{"compound": "Mg2O6SnZr", "space_group": "R3", "method": "rigid-ion Morse (force field)", "remark": "without LO-TO splitting", "highest-frequency Γ mode without LO–TO splitting [1/cm]": 834}
{"compound": "Ca2Hg6S5Se3", "space_group": "P3m1", "method": "PET-OMat-S+D3(BJ) (machine-learned potential)", "atomic volume [Å³ per atom]": 28}
{"compound": "Co5Ni3Pt2", "space_group": "Amm2", "method": "DFT-HSE06", "electronic DOS in a window of about ±0.2 eV centered on the Fermi energy [states/eV per atom]": 0.292, "spin polarization P close to the Fermi level [%]": -26.31, "highest spin magnetic moment among all atomic sites [μB]": 2.219}
{"compound": "B2O6PbSn", "space_group": "R-3", "method": "TASK", "theoretical min. direct gap [eV]": 5.477}
{"compound": "C28H16N2", "space_group": "C2/c", "system": "at 1.5 GPa", "method": "rVV10", "remark": "without LO-TO splitting", "highest-frequency Γ mode without LO–TO splitting [1/cm]": 3157}
{"compound": "Al8Cu3Nb", "space_group": "C222", "system": "at 12 GPa", "method": "TASK", "electronic DOS in a window of about ±0.4 eV centered on the Fermi energy [states/eV per atom]": 0.257}
{"compound": "Ge2PbSSe2", "space_group": "Imm2", "system": "at 6 GPa", "method": "DFT-PBEsol", "589 nm reflectivity [%]": 65.06, "absorption index k at 589 nm": 4.544, "optical constant n at 193 nm": 1.132, "absorption index k at 193 nm": 1.802}
{"compound": "Fe2GaLa", "space_group": "P63/mmc", "system": "on the lattice of LaFe2Si", "method": "DFT-HSE06", "theoretical energy gap [eV]": 0.0}
{"compound": "AgCu2GaTe4", "space_group": "I-42m", "system": "+2% biaxial strain in the (001) plane", "method": "DFT-HSE06", "electronic DOS in a window of about ±0.2 eV centered on the Fermi energy [states/eV per atom]": 0.499}
{"compound": "BrOSb", "space_group": "P4/nmm", "system": "+4.5% biaxial strain in the (001) plane, other dimensions held", "method": "r2SCAN+D3(BJ)", "hole effective mass (harmonic mean over directions) [m0]": 0.900, "total energy per atom referenced to zero strain [meV/atom]": 42.75, "mean in-plane stress σ∥ (positive = tensile) [GPa]": 7.005}
{"compound": "AsAuCu2Se4", "space_group": "P-42m", "method": "DFT-PBEsol", "E_form [eV/atom]": 0.0}
{"compound": "fct CoPt", "experimental value": "ordered moment 1.7 μB (for Co, on a powder)", "method": "DFT-PBEsol", "electronic DOS in a window of about ±0.2 eV centered on the Fermi energy [states/eV per atom]": 1.098, "mean carrier speed at the Fermi energy [10⁵ m/s]": 3.848, "spin polarization P close to the Fermi level [%]": -62.08, "highest spin magnetic moment among all atomic sites [μB]": 1.800}